Calculated properties

* Ti4InGeN2 (space group P-6m2), (11-20) surface, 7.6 Å film: HSE06 computed band gap 0.00 eV
* As1 Cs2 F6 Rb1(110) (space group Fm3̄m), 13.3 Å film: HISS+SOC computed band gap 5.66 eV
* scheelite-type LuVO₄(101) (space group I4₁/a), 13.5 Å film: HSE12s computed band gap 4.82 eV; vs measured: bulk LuVO4 (I41/amd): band gap 3.76 eV (optical absorption)
* As1 Cu1 Te3 (space group Cmc2₁): HISS computed band gap 0.41 eV
* Bi2 O2 Se1 (space group C2/c): HISS computed band gap 2.17 eV
* Sr2Pb4I5Br7 (space group Pm): HSE06 computed band gap 3.09 eV
* MgTlO6I (space group P312), (11-20) surface, 7.8 Å film: HSE06 computed band gap 1.89 eV
* Fe2 Ni4 Pt1(010) (space group Cm), 3.9 Å film: HSE06 computed band gap 0.00 eV
* In6 S2 Se3 Te1 (space group Cm), two-dimensional crystal, 1 layer: r2SCAN computed band gap 1.91 eV
* Fe2 Mn1 Ni1(112̄0) (space group P3m1), 7.3 Å film: HSE06 computed band gap 0.00 eV
* gahnite (ZnAl₂O₄): r2SCAN+D3(BJ) computed band gap 4.78 eV
* As1 Ge3 P2 (space group C2/m): HSE06+D3(BJ) computed band gap 1.09 eV
* Sr2Li2CuAgO4 (space group C2): HSE06 computed band gap 3.26 eV
* P2 S3 (space group Pmn2₁), two-dimensional crystal, 1 layer: HSE12s computed band gap 3.60 eV
* Sr2Zn2GeSn (space group P-6m2), (11-20) surface, 4.5 Å film: PBEsol computed band gap 0.21 eV
* C5 Hf3 Ti2 (space group Immm): r2SCAN computed band gap 0.00 eV
* Al3 Nb1 Pd2(101) (space group P4/mmm), 14.1 Å film: r2SCAN computed band gap 0.00 eV
* Pd2Ag7 (space group P-31m), (10-10) surface, 17.0 Å film: r2SCAN+SOC computed band gap 0.00 eV
* Co1 Se4 Ti2 (space group C2/m): HSE06 computed band gap 0.00 eV
* SrAl2Te4 (space group I422), (100) surface, 8.2 Å film: PBEsol computed band gap 2.04 eV
* Ca1 Ga4 (space group Fmmm): optB88-vdW computed band gap 0.00 eV
* TeO2 (space group Fdd2): OFR2 computed band gap 3.22 eV; vs measured: TeO2 (P41212): optical gap 3.69 eV (from a Tauc plot for an indirect gap, at room temperature, by diffuse reflectance, on a powder)
* Sr2CuOsO6 (space group I4/m), (100) surface, 10.7 Å film: r2SCAN (remark: doubtful: the gap is so narrow that the bands may be crossed or inverted) computed band gap 0.13 eV
* Mo1 V2(110) (space group I4/mmm), 12.8 Å film: HSE06 computed band gap 0.00 eV